Relaxed structures from a DFT study of La on Pb's site in PbS (Fm-3m)

They can include metastable forms and reference structures, such as a clean host or a free molecule. Learned potentials proposed many of the starting structures, and made any amorphous part.

A periodic cell (LaPb26S27, charge +1), relaxed in r2SCAN+rVV10:
54
Lattice="8.9129 0 -8.9129 0 8.9129 -8.9129 8.9129 8.9129 0" pbc="T T T"
S 8.891 8.907 -14.938
S 11.883 11.877 -14.864
Pb 14.848 11.893 -14.851
S 14.859 14.856 -14.868
Pb 11.894 14.847 -14.848
Pb 8.918 3 -11.902
S 8.909 5.939 -11.879
S 5.947 8.914 -11.887
Pb 8.907 8.914 -11.889
S 11.889 8.913 -11.892
S 8.914 11.884 -11.877
Pb 11.893 11.889 -11.892
S 14.859 11.879 -11.887
Pb 8.921 14.829 -11.9
Pb 14.855 14.849 -11.893
S 11.877 14.853 -11.889
S 8.915 2.878 -8.92
Pb 5.933 2.999 -8.914
Pb 11.9 2.998 -8.918
S 5.953 5.94 -8.923
Pb 8.918 5.946 -8.911
S 11.872 5.939 -8.921
S 2.895 8.907 -8.943
Pb 5.947 8.915 -8.921
S 8.917 8.911 -8.919
Pb 11.89 8.919 -8.912
S 14.933 8.915 -8.897
S 5.956 11.888 -8.92
Pb 8.917 11.892 -8.918
S 11.877 11.886 -8.919
Pb 5.931 14.829 -8.908
Pb 11.908 14.829 -8.915
S 8.916 14.944 -8.92
S 5.95 2.972 -5.952
S 2.97 5.942 -5.954
S 8.913 5.94 -5.964
S 11.883 8.908 -5.953
S 8.917 11.884 -5.958
Pb 5.917 0.002 -5.918
Pb 2.981 2.979 -5.937
Pb 8.91 2.998 -5.932
Pb 5.938 5.932 -5.931
Pb 3.01 8.916 -5.91
S 5.941 8.912 -5.945
Pb 8.923 8.918 -5.946
Pb 8.916 14.827 -5.923
Pb 3.005 0.001 -3.007
S 2.968 2.973 -2.974
Pb 5.935 2.981 -2.981
Pb 2.981 5.936 -2.979
S 5.941 5.944 -2.975
Pb 5.908 8.913 -3.011
S 8.941 8.915 -2.902
La 8.913 8.914 -0.008

A periodic cell (LaPb63S64, charge +1), relaxed in r2SCAN+rVV10:
128
Lattice="-11.8838 0 11.8838 0 11.8838 11.8838 -11.8838 11.8838 0" pbc="T T T"
Pb -2.998 2.996 0.003
Pb -5.941 5.941 0.003
Pb -8.889 8.891 0.002
S -11.89 11.884 2.897
Pb -5.946 2.977 2.977
S -2.972 2.973 2.974
Pb -8.906 5.936 2.981
S -5.942 5.942 2.972
Pb -2.977 5.947 2.981
Pb -11.884 8.889 2.998
S -8.912 8.91 2.975
Pb -5.937 8.908 2.98
Pb -14.88 11.883 2.999
Pb -8.887 11.884 2.999
Pb -11.885 14.879 3
Pb -8.909 2.978 5.941
S -5.942 2.968 5.944
Pb -2.975 2.976 5.948
Pb -11.883 5.941 5.945
S -8.914 5.942 5.945
Pb -5.942 5.944 5.945
S -2.969 5.942 5.945
Pb -14.859 8.908 5.949
S -11.883 8.913 5.945
Pb -8.907 8.908 5.949
S -5.941 8.916 5.945
Pb -2.977 8.908 5.941
Pb -17.825 11.884 5.944
S -14.855 11.884 5.948
S -8.913 11.884 5.943
Pb -5.942 11.884 5.944
S -11.884 14.854 5.945
Pb -11.883 17.825 5.945
Pb -11.884 11.884 5.967
Pb -11.883 2.995 8.888
S -8.912 2.973 8.914
Pb -5.938 2.978 8.911
S -11.883 5.939 8.922
Pb -8.906 5.947 8.909
S -5.941 5.942 8.918
Pb -2.977 5.936 8.91
S -14.852 8.919 8.919
Pb -11.883 8.905 8.913
S -8.915 8.917 8.919
Pb -5.946 8.908 8.91
S -2.97 8.91 8.917
Pb -20.773 11.884 8.891
S -17.821 11.884 8.915
Pb -14.862 11.884 8.907
S -11.881 11.883 8.903
Pb -8.906 11.884 8.909
S -5.941 11.884 8.915
Pb -2.997 11.884 8.888
S -14.852 14.849 8.918
Pb -11.883 14.861 8.911
S -8.915 14.851 8.918
S -11.883 17.827 8.921
Pb -11.882 20.774 8.892
S -11.885 2.901 11.886
S -14.848 5.94 11.888
S -8.919 5.939 11.887
Pb -11.884 5.971 11.886
S -17.825 8.913 11.887
Pb -14.857 8.906 11.888
S -11.883 8.899 11.886
Pb -8.908 8.906 11.886
S -5.941 8.914 11.888
S -20.869 11.884 11.88
Pb -17.803 11.885 11.886
S -14.867 11.883 11.887
Pb -11.884 11.883 11.886
S -8.902 11.883 11.884
Pb -5.966 11.885 11.886
S -2.896 11.885 11.891
Pb -20.771 14.877 11.885
S -17.825 14.854 11.886
Pb -14.859 14.861 11.887
S -11.883 14.868 11.886
Pb -8.908 14.862 11.886
S -5.942 14.854 11.887
Pb -17.825 17.825 11.887
S -14.849 17.827 11.888
Pb -11.884 17.799 11.887
S -8.918 17.828 11.887
Pb -14.878 20.773 11.889
S -11.884 20.864 11.886
La -11.88 23.763 11.882
S -11.884 5.94 14.852
S -14.852 8.917 14.856
Pb -11.884 8.906 14.861
S -8.915 8.919 14.855
S -17.826 11.884 14.857
Pb -14.86 11.884 14.863
S -11.885 11.883 14.868
Pb -8.905 11.884 14.864
S -5.946 11.884 14.857
S -8.916 14.849 14.855
S -20.797 14.858 14.857
Pb -17.822 14.86 14.862
S -14.853 14.851 14.855
Pb -11.885 14.862 14.862
Pb -20.79 17.832 14.865
S -17.826 17.826 14.857
Pb -14.861 17.821 14.865
S -11.884 17.827 14.852
Pb -17.829 20.791 14.863
S -14.855 20.795 14.86
S -11.883 8.914 17.828
S -14.855 11.884 17.827
Pb -11.884 11.885 17.805
S -8.913 11.884 17.824
Pb -20.792 14.86 17.832
S -17.826 14.853 17.828
Pb -14.86 14.86 17.824
S -11.884 14.854 17.827
S -20.798 17.826 17.829
Pb -17.826 17.826 17.829
S -14.853 17.826 17.829
Pb -20.79 20.79 17.825
S -17.825 20.8 17.829
Pb -17.829 14.86 20.794
S -14.854 14.857 20.8
Pb -20.79 17.821 20.793
S -17.825 17.826 20.802
Pb -14.86 17.832 20.794
S -20.794 20.795 20.799
Pb -17.821 20.791 20.795
S -11.879 11.884 20.872

A periodic cell (LaPb26S27, charge +1), relaxed in HSE06:
54
Lattice="8.9129 0 -8.9129 0 8.9129 -8.9129 8.9129 8.9129 0" pbc="T T T"
S 8.891 8.907 -14.938
S 11.883 11.877 -14.864
Pb 14.848 11.893 -14.851
S 14.859 14.856 -14.868
Pb 11.894 14.847 -14.848
Pb 8.918 3 -11.902
S 8.909 5.939 -11.879
S 5.947 8.914 -11.887
Pb 8.907 8.914 -11.889
S 11.889 8.913 -11.892
S 8.914 11.884 -11.877
Pb 11.893 11.889 -11.892
S 14.859 11.879 -11.887
Pb 8.921 14.829 -11.9
Pb 14.855 14.849 -11.893
S 11.877 14.853 -11.889
S 8.915 2.878 -8.92
Pb 5.933 2.999 -8.914
Pb 11.9 2.998 -8.918
S 5.953 5.94 -8.923
Pb 8.918 5.946 -8.911
S 11.872 5.939 -8.921
S 2.895 8.907 -8.943
Pb 5.947 8.915 -8.921
S 8.917 8.911 -8.919
Pb 11.89 8.919 -8.912
S 14.933 8.915 -8.897
S 5.956 11.888 -8.92
Pb 8.917 11.892 -8.918
S 11.877 11.886 -8.919
Pb 5.931 14.829 -8.908
Pb 11.908 14.829 -8.915
S 8.916 14.944 -8.92
S 5.95 2.972 -5.952
S 2.97 5.942 -5.954
S 8.913 5.94 -5.964
S 11.883 8.908 -5.953
S 8.917 11.884 -5.958
Pb 5.917 0.002 -5.918
Pb 2.981 2.979 -5.937
Pb 8.91 2.998 -5.932
Pb 5.938 5.932 -5.931
Pb 3.01 8.916 -5.91
S 5.941 8.912 -5.945
Pb 8.923 8.918 -5.946
Pb 8.916 14.827 -5.923
Pb 3.005 0.001 -3.007
S 2.968 2.973 -2.974
Pb 5.935 2.981 -2.981
Pb 2.981 5.936 -2.979
S 5.941 5.944 -2.975
Pb 5.908 8.913 -3.011
S 8.941 8.915 -2.902
La 8.913 8.914 -0.008

A periodic cell (LaPb26S27, net moment 1 μB), relaxed in HSE06:
54
Lattice="8.9129 0 -8.9129 0 8.9129 -8.9129 8.9129 8.9129 0" pbc="T T T"
S 8.901 8.924 -14.942
S 11.886 11.874 -14.87
Pb 14.858 11.903 -14.856
Pb 11.902 14.847 -14.851
S 14.858 14.867 -14.872
Pb 8.92 3.008 -11.908
S 8.911 5.949 -11.893
S 5.946 8.925 -11.895
Pb 8.912 8.92 -11.893
S 11.889 8.92 -11.897
S 8.912 11.886 -11.881
Pb 11.895 11.903 -11.895
S 14.86 11.882 -11.893
Pb 8.922 14.837 -11.901
Pb 14.855 14.848 -11.895
S 11.879 14.868 -11.897
S 8.921 2.89 -8.921
Pb 5.933 3.009 -8.916
Pb 11.909 3.007 -8.919
Pb 8.922 5.933 -8.92
S 5.949 5.951 -8.927
S 11.868 5.954 -8.927
S 2.897 8.925 -8.942
Pb 5.947 8.919 -8.923
S 8.918 8.921 -8.922
Pb 11.891 8.921 -8.919
S 14.938 8.919 -8.908
S 5.96 11.887 -8.927
Pb 8.921 11.889 -8.918
S 11.884 11.891 -8.926
Pb 5.94 14.836 -8.915
Pb 11.905 14.835 -8.919
S 8.909 14.96 -8.933
S 5.948 2.973 -5.955
S 2.97 5.952 -5.96
S 8.915 5.955 -5.975
S 5.947 8.919 -5.954
Pb 8.922 8.92 -5.95
S 11.888 8.91 -5.954
S 8.917 11.888 -5.957
Pb 5.919 0.007 -5.921
Pb 2.987 2.993 -5.938
Pb 8.92 3.008 -5.933
Pb 5.948 5.938 -5.941
Pb 3.012 8.919 -5.916
Pb 8.92 14.833 -5.934
Pb 3.006 0.006 -3.01
S 2.971 2.971 -2.981
Pb 5.938 2.994 -2.985
Pb 2.984 5.938 -2.979
S 5.943 5.961 -2.985
Pb 5.913 8.918 -3.013
S 8.935 8.919 -2.903
La 0.004 0.011 -0.01

A periodic cell (LaPb26S27, charge +1), relaxed in DD-RSH-CAM:
54
Lattice="8.9129 0 -8.9129 0 8.9129 -8.9129 8.9129 8.9129 0" pbc="T T T"
S 8.893 8.911 -14.931
S 11.887 11.876 -14.864
Pb 14.851 11.893 -14.852
S 14.856 14.853 -14.863
Pb 11.895 14.844 -14.849
S 8.907 5.939 -11.885
Pb 2.99 8.912 -11.902
S 5.946 8.91 -11.89
Pb 8.913 8.916 -11.883
S 11.898 8.914 -11.904
S 8.912 11.886 -11.878
Pb 11.893 11.896 -11.893
S 14.857 11.879 -11.891
Pb 8.925 14.834 -11.899
Pb 14.85 14.841 -11.889
S 11.88 14.855 -11.894
S 8.913 2.891 -8.92
Pb 5.931 2.997 -8.916
Pb 2.992 5.925 -8.917
S 5.952 5.94 -8.925
S 11.876 5.934 -8.919
Pb 8.921 5.961 -8.909
S 2.904 8.913 -8.939
Pb 5.948 8.913 -8.919
S 8.912 8.915 -8.919
Pb 11.881 8.911 -8.914
S 14.931 8.917 -8.897
S 5.955 11.886 -8.919
Pb 8.916 11.878 -8.917
S 11.876 11.885 -8.917
Pb 5.931 14.833 -8.908
S 8.911 14.928 -8.923
La 8.922 17.82 -8.918
S 2.97 5.942 -5.95
S 8.916 5.936 -5.959
Pb 8.918 8.913 -5.952
S 8.919 11.885 -5.958
Pb 5.928 -0.001 -5.927
Pb 2.979 2.986 -5.937
S 5.945 2.972 -5.949
Pb 8.912 2.994 -5.93
Pb 5.941 5.936 -5.937
Pb 3.002 8.913 -5.921
S 5.932 8.915 -5.938
S 11.885 8.912 -5.946
Pb 8.915 14.836 -5.93
Pb 0.005 2.993 -2.99
S 2.972 2.97 -2.978
Pb 5.938 2.984 -2.978
Pb 2.983 5.933 -2.974
S 5.943 5.947 -2.981
Pb 5.915 8.915 -3.005
S 8.933 8.914 -2.906
Pb 2.989 2.994 -0.007

A periodic cell (LaPb26S27, net moment 1 μB), relaxed in DD-RSH-CAM:
54
Lattice="8.9129 0 -8.9129 0 8.9129 -8.9129 8.9129 8.9129 0" pbc="T T T"
S 8.901 8.924 -14.942
S 11.886 11.874 -14.87
Pb 14.858 11.903 -14.856
Pb 11.902 14.847 -14.851
S 14.858 14.867 -14.872
Pb 8.92 3.008 -11.908
S 8.911 5.949 -11.893
S 5.946 8.925 -11.895
Pb 8.912 8.92 -11.893
S 11.889 8.92 -11.897
S 8.912 11.886 -11.881
Pb 11.895 11.903 -11.895
S 14.86 11.882 -11.893
Pb 8.922 14.837 -11.901
Pb 14.855 14.848 -11.895
S 11.879 14.868 -11.897
S 8.921 2.89 -8.921
Pb 5.933 3.009 -8.916
Pb 11.909 3.007 -8.919
Pb 8.922 5.933 -8.92
S 5.949 5.951 -8.927
S 11.868 5.954 -8.927
S 2.897 8.925 -8.942
Pb 5.947 8.919 -8.923
S 8.918 8.921 -8.922
Pb 11.891 8.921 -8.919
S 14.938 8.919 -8.908
S 5.96 11.887 -8.927
Pb 8.921 11.889 -8.918
S 11.884 11.891 -8.926
Pb 5.94 14.836 -8.915
Pb 11.905 14.835 -8.919
S 8.909 14.96 -8.933
S 5.948 2.973 -5.955
S 2.97 5.952 -5.96
S 8.915 5.955 -5.975
S 5.947 8.919 -5.954
Pb 8.922 8.92 -5.95
S 11.888 8.91 -5.954
S 8.917 11.888 -5.957
Pb 5.919 0.007 -5.921
Pb 2.987 2.993 -5.938
Pb 8.92 3.008 -5.933
Pb 5.948 5.938 -5.941
Pb 3.012 8.919 -5.916
Pb 8.92 14.833 -5.934
Pb 3.006 0.006 -3.01
S 2.971 2.971 -2.981
Pb 5.938 2.994 -2.985
Pb 2.984 5.938 -2.979
S 5.943 5.961 -2.985
Pb 5.913 8.918 -3.013
S 8.935 8.919 -2.903
La 0.004 0.011 -0.01
